Computed values

Ge1 Se4 Sn1 (#113)
functional: PBE
lowest Γ-point phonon frequency excluding acoustic modes (imaginary reported as negative): -88.13 cm^-1

TiFePd3Ni3 (P-4m2)
functional: SevenNet-l3i5 (machine-learned potential)
remark: without LO-TO splitting
top zone-centre optical mode: 245 cm^-1

Rb2SbBr6 (Fm-3m), -3% biaxial strain in the (001) plane, other dimensions held
functional: PBEsol
theoretical band gap: 0.0 eV

Na2MnSnTe4 (Cm), +1.8% shear strain between [010] and [100]
functional: MACE-MPA-0 (machine-learned potential)
E_strain: 0.192 meV/atom
shear stress τ: 0.113 GPa

O8 Ti3 W1 (#10)
functional: LDA (VWN)
remark: doubtful
density of electronic states g(E) within roughly 0.4 eV on either side of the Fermi level: 0.395 states/eV per atom

Au1 Cu1 Sn2 (#51)
functional: LDA
formation enthalpy: 0.0 eV/atom

CdI2-type cobalt diiodide
functional: HSE06
remark: not the ground state
largest local magnetic moment (spin contribution): 2.644 Bohr magnetons

F6 Fe1 K2 Mg1 (#12)
functional: HSE06
largest local magnetic moment (spin contribution): 3.494 Bohr magnetons

CdMg4S4Te (R3m), +1% biaxial strain in the (0001) plane
functional: PBE
theoretical smallest valence-to-conduction band gap at the same k-point: 0.721 eV

C2 N1 Ta1 Zr2 (#156), using the HfZr₂C₂N cell parameters
functional: LDA
density of electronic states g(E) within roughly 0.2 eV on either side of the Fermi level: 0.313 states/eV per atom

Cl4 Co1 Li2 (#65), under uniaxial strain of +1% in the [010] direction
functional: r2SCANh
largest local magnetic moment (spin contribution): 2.644 Bohr magnetons
measured: Cl4 Co1 Li2 (Cmmm): ordered moment = 2.19 μB (for Co, in a crystal that orders only below 7 K, at 3.5 K, by neutron diffraction, on a powder)

matlockite-type bismuthyl chloride, at p = 8 GPa
functional: HSE06@PBE
remark: doubtful: the step to a band edge, which was taken from another method's bands, may not hold here
theoretical band gap: 3.8 eV
measured: BiOCl (matlockite, P4/nmm) at ambient pressure: band gap = 3.3 eV (indirect, approximate)